DFT results

YSe2VO8 (space group Aem2) was studied in PBE+U, where its volume equals 13.6 Å³ per atom. In the lab, YSe2VO8 (Aem2) shows a volume of 12.89 Å³/atom (298 K, diffraction). Within PBE, B8 AlAs is found to have a bulk modulus of 83 GPa. In experiments on it, the bulk modulus is 73 GPa (NiAs type, high-pressure phase, extrapolated to zero pressure, EDXD). Within PBE, InCuGa2O4 (space group P-6m2) (biaxial ε_∥ = -0.8%, (10-10) plane) is found to have an energy relative to the unstrained cell of 1.621 meV/atom and a mean in-plane stress, positive in tension of -2.653 GPa. Within PET-MAD-S 1.6 (machine-learned potential), Ta5NbN3 (space group Cm) ((001) biaxial strain, ε_∥ = +2%, ε_⊥ = 0) is found to have an energy relative to the unstrained cell of 16.57 meV/atom and a mean in-plane stress, positive in tension of 9.545 GPa. AuCuSn8 (space group C222) was studied in optB88-vdW, where its formation energy equals -0.03 eV per atom. In4ClSe2S (space group Cm) was studied in PBE, where its mean distance from the Cl site to its 2 nearest neighbours equals 2.696 Å. Within SevenNet-0 (machine-learned potential), MnZnTiO4 (space group Imma) (+0.75% strain applied along the [001] axis) is found to have an energy relative to the unstrained cell of 0.225 meV/atom and a uniaxial stress, positive in tension of 0.841 GPa. Within GFN1-xTB (tight binding), 2H-NbS2 (remark: doubtful: it relaxed to a cell whose proportions differ from the given one's by over 8%) is found to have a volume of 16.3 Å³ per atom.